Calculated properties

palmierite-type Ba3V2O8 by SCAN => formation energy -3.2 eV per atom
rhombohedral CsYTe3O8 (space group R-3, rhombohedral) by r2SCAN => volume 17 Å³ per atom; vs lab value: volume 17.48 Å³/atom (298 K, diffraction)
vacancy-ordered double perovskite Cs2TeBr6 by BEEF-vdW => lattice constant a 11.453 Å; vs lab value: a = 10.919 Å (cubic)
orthorhombic FeSi2 (space group Cmce, orthorhombic) by OFR2 => volume 12 Å³ per atom; vs lab value: volume 12.54 Å³/atom (diffraction)
MnSn2 (space group I4/mcm) by B3LYP => spin moment of Mn 4.06 μB; vs lab value: ordered moment 2.33 μB (for Mn)
CaIrO3 (space group Cmcm) by SCAN => formation energy -1.9 eV per atom
B1 MnO by vdW-DF2 (remark: without LO-TO splitting) => highest zone-center phonon 148 cm⁻¹; vs lab value: highest zone-centre phonon 267.8 cm⁻¹ (rock salt, paramagnetic, single crystal, 300 K, inelastic neutron scattering)
α-Mg2SiO4, on the r2SCAN structure by G0W0 and the Bethe-Salpeter equation, for the lowest exciton, which may be dark or indirect => calculated optical gap 7.68 eV; vs lab value: band gap 8.7 eV (forsterite, 300 K, normal-incidence specular reflectance)
tetragonal LaCuOS (space group P4/nmm, tetragonal) by B3LYP => lattice constant a 4.044 Å, lattice constant c 8.770 Å; vs lab value: a = 3.999, c = 8.53 Å (X-ray diffraction)
cubic GaNb4S8 (space group F-43m, cubic) by HSE06 => formation energy -1.1 eV per atom
monoclinic Cu2SnS3 by r2SCAN => lattice constant a 6.642 Å, lattice constant b 11.502 Å, lattice constant c 6.665 Å, cell angle β 109.64 degrees; vs lab value: a = 6.65, b = 11.53, c = 6.66 Å (powder, on the paper's own axes)
cotunnite (PbCl2) (space group Pnma) by r2SCAN+rVV10 => formation energy -1.5 eV per atom; vs lab value: formation enthalpy -359.4 kJ/mol, or -1.242 eV/atom (298 K)
monoclinic Tl2BiP2S7 (space group C2/c, monoclinic) by HSE06+D3 (remark: D3 may have made this false) => volume 25 Å³ per atom; vs lab value: volume 25.30 Å³/atom (175 K, diffraction)
monoclinic BaGa2Ge2O8 (space group P21/c, monoclinic) by PBEsol (remark: of the electrons alone, at long wavelengths) => refractive index 1.76, birefringence 0.0269
Ti2AlC MAX phase (space group P63/mmc, hexagonal) by SCAN (remark: without LO-TO splitting) => highest zone-center phonon 662 cm⁻¹
Nb3Br8 (space group R-3m) by vdW-DF-cx (remark: without LO-TO splitting) => highest zone-center phonon 308 cm⁻¹; vs lab value: highest zone-centre phonon 310 cm⁻¹ (300 K, polarized Raman scattering)
NaNO2 (space group Imm2) by vdW-DF2 => formation energy -1.0 eV per atom; vs lab value: formation enthalpy -358.65 kJ/mol (298 K)
EuMnO3 (space group Pnma) by PBE0, Reuss's bound, as under hydrostatic pressure => bulk modulus 149 GPa; vs lab value: bulk modulus 170 GPa (orthorhombic perovskite, 300 K, synchrotron powder XRD in diamond anvil cell)
fluorite-type PbF2 by LDA => formation energy -2.5 eV per atom; vs lab value: formation enthalpy -675.99 kJ/mol (β, 298.15 K)
C15 HfCo2 (space group Fd-3m, cubic) by LDA => formation energy -0.5 eV per atom; vs lab value: formation enthalpy -118 kJ/mol, or -0.408 eV per atom (by direct synthesis calorimetry)
hexagonal Er (space group P63/mmc, hexagonal) by r2SCAN+rVV10 (remark: 4f moments left out) => spin moment of Er 0.34 μB; vs lab value: ordered moment 9 μB (hcp, for Er, neutron diffraction)
Nb2SnC MAX phase (space group P63/mmc, hexagonal) by vdW-DF-cx => bulk modulus 176 GPa; vs lab value: bulk modulus 180 GPa (MAX phase)
tetragonal KHF2 by r2SCAN+D3 (remark: the highest polar mode's) => TO phonon at Γ 1378 cm⁻¹
orthorhombic ZrGeTe4 (space group Cmc21, orthorhombic) by PBE => formation energy -0.5 eV per atom
monoclinic Al2Mo3O12 by LDA => lattice constant a 15.267 Å, lattice constant b 8.970 Å, lattice constant c 15.216 Å, cell angle β 109.12 degrees
otavite (CdCO3) (space group R-3c, rhombohedral) by LAK, Reuss's bound, as under hydrostatic pressure => bulk modulus 103 GPa; vs lab value: bulk modulus 98 GPa (powder, 295 K, X-ray P-V data to 7.3 GPa)
Ru2TiSi (space group Fm-3m) by HSE06 => calculated least direct gap 1.27 eV
Y2C electride (space group R-3m, rhombohedral) by revTPSS => volume 23 Å³ per atom; vs lab value: volume 22.71 Å³/atom (diffraction)
orthorhombic MoBr3 (space group Pmmn, orthorhombic) by rev-vdW-DF2 => formation energy -0.6 eV per atom; vs lab value: MoBr3 (phase not stated): formation enthalpy -284 kJ/mol (298 K)
D022 VAl3 by HSEsol => volume 14 Å³ per atom
KYbW2O8 (space group C2/c) by BEEF-vdW => volume 14 Å³ per atom
α-CdSO4 (space group Pmn21) by SCAN => volume 12 Å³ per atom; vs lab value: volume 12.12 Å³/atom (diffraction)